compound; space group; theory; volume [A^3/atom]; measured
monoclinic ordered ScIn₀.₅Al₀.₅O₃; Cm, No. 8; GGA-PBEsol; 12; -
Bi4Sb2Te9; C2/m; r²SCAN+D3(BJ); 34; -
monoclinic NiPdGeSi; Pm, No. 6; GGA-PBEsol; 14; -
MgZnO2; Cmmm; PET-OMAD-S (machine-learned potential); 12; -
L12 Fe3Pt; Pm-3m; MACE-MPA-0 (machine-learned potential); 13; volume 12.97 Å³/atom (diffraction)
trigonal WSiC₂; P3m1, No. 156; MACE-MPA-0 (machine-learned potential); 12; -
layered perovskite Sr2RuO4; I4/mmm; PET-MAD-S 1.6 (machine-learned potential); 14; volume 13.75 Å³/atom (diffraction)
orthorhombic ordered Ba₀.₅Sr₀.₅Hf₀.₅Ti₀.₅O₃; Pmmm, No. 47; MACE-MPA-0+D3(BJ) (machine-learned potential); 13; -
monoclinic Zr₃SnSi₄S₂O₁₄; Pm, No. 6; GGA-PBE; 13; -
monoclinic ordered TiNiGe₀.₅Si₀.₅; P2₁/m, No. 11; r²SCAN; 13; -
monoclinic ordered Si₀.₅Ge₀.₅O₂; P2₁, No. 4; PET-OMat-S+D3(BJ) (machine-learned potential); 15; -
2H-indium monoarsenide; -; GGA-PBE; 30; InAs (F-43m): volume 27.79 Å³/atom (diffraction)